Formula & Symmetry & Case & expt. & Theory & Remark & Result \\
\hline
RhCu$_{2}$Mg$_{3}$ & P4/mmm, No. 123 & - & - & TPSS & - & D(E) averaged from about 0.2 eV below to about 0.2 eV above E$_{F}$ 0.332 states/eV per atom \\
CaRhSi & P4/nmm & - & - & GGA-PBEsol & - & a 4.075 Å; c-axis length 6.911 Å; volumetric mass density 4.950 g/cc; avg. NN distance r$_{NN}$ 2.623 Å \\
ordered Na$_{0.6}$Li$_{0.4}$I & Imm2, No. 44 & - & - & GGA-PBEsol & - & volume per atom 32.9 Å^3/atom \\
ScSeF & P63/mmc & - & - & r²SCAN & - & E$_{form}$ -2.77 eV per atom \\
AlN & F-43m, No. 216 & uniaxial strain ε = -3% along [110] & AlN (F-43m): static permittivity 8.07 (film, from the ellipsometric dielectric function) & GGA-PBEsol & - & ε(0) 8.4 \\
YScIn2N4 & R-3m & +1.6% uniaxial strain along [0001] & - & MACE-MPA-0 (machine-learned potential) & - & energy relative to the unstrained structure 1.965 meV atom⁻¹; σ (uniaxial, tension positive) 3.089 GPa \\
Ba3Sc3Ge2SbO14 & P321 & - & - & GGA-PBEsol & - & average electron effective mass 0.68 m_0 \\
HfVAl$_{6}$ & P4/mmm, No. 123 & - & - & GGA-PBEsol & without LO-TO splitting & highest-frequency Γ mode without LO–TO splitting 358 cm⁻¹ \\
InAl$_{3}$P$_{3}$Sb & Pmm2, No. 25 & - & - & LAK & - & average electron effective mass 0.32 m_0 \\
AgHg$_{2}$InSe$_{3}$S & Cm, No. 8 & - & - & GGA-PBEsol & without LO-TO splitting & highest-frequency Γ mode without LO–TO splitting 282 cm⁻¹ \\
delafossite YCuO$_{2}$ & R-3m, No. 166 & under biaxial strain of +2.4% in the (0001) plane & - & GGA-PBEsol & - & volume per atom 15.6 Å^3/atom \\
ZrNb$_{2}$Pt & P4$_{2}$/mmc, No. 131 & - & - & HSE06 & doubtful: it includes the strain energy of another functional's geometry & E$_{form}$ -0.54 eV per atom \\